First-principles data

formula & symmetry & system & measured & method & remark & result \\
\hline
TiMn3O6 & R3 & - & - & LDA & - & hole mass (harmonic mean over directions) 1.095 m_e; largest spin moment on one atom 4.438 μB \\
Ba2ZrTiO6 & P4mm & - & - & B3LYP & - & computed smallest direct gap 4.208 eV \\
hcp zinc metal & - & - & - & LDA & - & density of states within about 0.2 eV of the Fermi level 0.190 states/eV per atom; mean Fermi velocity 13.78 10⁵ m/s \\
Ag$_{2}$Cu$_{3}$InSn$_{2}$ & No. 6 & +4.5% shear strain between [001] and [010] & - & PET-MAD-S 1.6 (machine-learned potential) & - & energy relative to the unstrained cell 2.460 meV/atom; shear stress 0.983 GPa \\
Pb2SnTiO6 & Pm & - & - & PBE & - & formation energy -1.8 eV per atom \\
HfAg3 & Pm-3m & - & - & PET-OMat-S (machine-learned potential) & - & shear modulus (Hill average) 17.00 GPa; Young's modulus (Hill average) 48.32 GPa; elastic constant C11 110.6 GPa; elastic constant C12 98.06 GPa; elastic constant C44 32.27 GPa; Poisson's ratio (Hill average) 0.421 \\
CoPt$_{6}$Si & No. 123 & - & - & PBE & - & magnetic moment 0.0 μB per atom \\
PbAl$_{2}$HfO$_{6}$ & No. 155 & - & - & PBE & - & computed band gap 2.4 eV \\
Ba$_{2}$SrSn$_{3}$O$_{9}$ & No. 123 & - & - & SevenNet-0 (machine-learned potential) & - & lowest optical phonon at the zone centre (negative if imaginary) 28.99 cm⁻¹ \\
WReO$_{6}$ & - & nanosheet, +2.4% biaxial strain in its plane & - & PBE & - & energy relative to the unstrained cell 20.02 meV/atom; mean in-plane stress, positive in tension 7.188 N/m \\
2H-tungsten(IV) telluride & - & - & - & rev-vdW-DF2 & - & elastic constant C33 47.14 GPa; elastic constant C44 21.31 GPa; Poisson's ratio (Hill average) 0.176 \\
Ge$_{3}$N$_{2}$O$_{3}$ & No. 36 & - & - & r²SCAN & - & formation energy -0.9 eV per atom \\
Cd$_{5}$S$_{2}$SeTe$_{2}$ & No. 160 & -0.75% uniaxial strain along [0001] & - & r²SCAN & without LO-TO splitting & highest zone-center phonon 285 cm⁻¹ \\
Mn2P & P-62m & spins ferromagnetic & Mn2P (P-62m): volume = 12.26 Å³/atom (diffraction) & PBEsol & - & volume 11 Å³ per atom \\
Hf$_{3}$SiO$_{8}$ & No. 10 & - & - & PBEsol & - & shortest distance from O to its first shell of neighbours 1.723 Å; longest distance from O to its first shell of neighbours 2.104 Å \\
ZnNaAgSnSe$_{4}$ & No. 5 & at 2 GPa & - & PBE & - & hole mass (harmonic mean over directions) 0.671 m_e \\
ordered Sc$_{0.75}$Al$_{0.25}$N & No. 65 & +2% uniaxial strain along [001], other dimensions held & - & CHGNet 0.3.0 (machine-learned potential) & - & lowest optical phonon at the zone centre (negative if imaginary) -93.45 cm⁻¹ \\
BiSbSTe$_{2}$ & No. 160 & +1% biaxial strain in the (0001) plane & - & PBE+D3(BJ) & - & volume 30 Å³ per atom \\
Sn2ZrGeS4Se4 & C2 & - & - & HSE06@PBE & - & computed smallest direct gap 2.407 eV \\
Al$_{2}$NP & No. 156 & -2% biaxial strain in the (11-20) plane & - & PBE & - & lowest optical phonon at the zone centre (negative if imaginary) 142.5 cm⁻¹ \\
TaNbC2 & P-6m2 & - & - & RPBE & - & volume 11 Å³ per atom \\
In$_{2}$Ga$_{2}$N$_{3}$Sb & No. 156 & - & - & rev-vdW-DF2 & - & formation energy -0.1 eV per atom \\
SnVS$_{3}$Se & No. 156 & - & - & PBE+D3(BJ) & - & computed band gap 0.0 eV \\
carborundum & No. 187 & - & SiC (mixed 4H and 6H, P63mc): density = 3.21 g/cm³ (ceramic, sintered with 1.5 wt% C added, about 0.6 wt% O in powder) & r²SCAN & - & density 3.701 g/cm³; mean distance to the nearest neighbour 2.083 Å; lattice constant a 2.856 Å; lattice constant c 2.546 Å; shortest distance from Si to another atom 2.083 Å \\
RuNi$_{2}$Si$_{6}$ & No. 164 & - & - & SevenNet-0 (machine-learned potential) & - & volume 14 Å³ per atom \\
ordered W$_{0.5}$Mo$_{0.5}$Co$_{3}$ & No. 187 & at 20 GPa & - & PBE & - & magnetic moment 0.2 μB per atom \\
Al$_{3}$PAs$_{2}$ & No. 156 & at 4 GPa & - & PBEsol & - & volume 21 Å³ per atom \\
TaWS4 & P2/m & - & - & r2SCAN+rVV10 & - & computed band gap 0.0 eV \\
InGa$_{2}$P$_{3}$ & No. 156 & +0.5% biaxial strain in the (0001) plane & - & PBEsol+D3(BJ) & - & electron effective mass 0.09 electron masses \\
AgIn$_{2}$ & No. 139 & at 1 GPa & AgIn2 (I4/mcm) at ambient pressure: volume = 22.17 Å³/atom (diffraction) & LDA & - & volume 21 Å³ per atom \\
Cr$_{2}$S$_{2}$Se & - & nanosheet & - & PBE & doubtful & magnetic moment 1.2 μB per atom \\
GeBi$_{2}$SeTe$_{3}$ & No. 44 & - & - & PBEsol & - & density 7.132 g/cm³; mean distance to the nearest neighbour 2.831 Å; lattice constant a 6.000 Å; lattice constant b 6.125 Å; lattice constant c 12.07 Å; mean distance from the Bi site to its 6 nearest neighbours 3.075 Å \\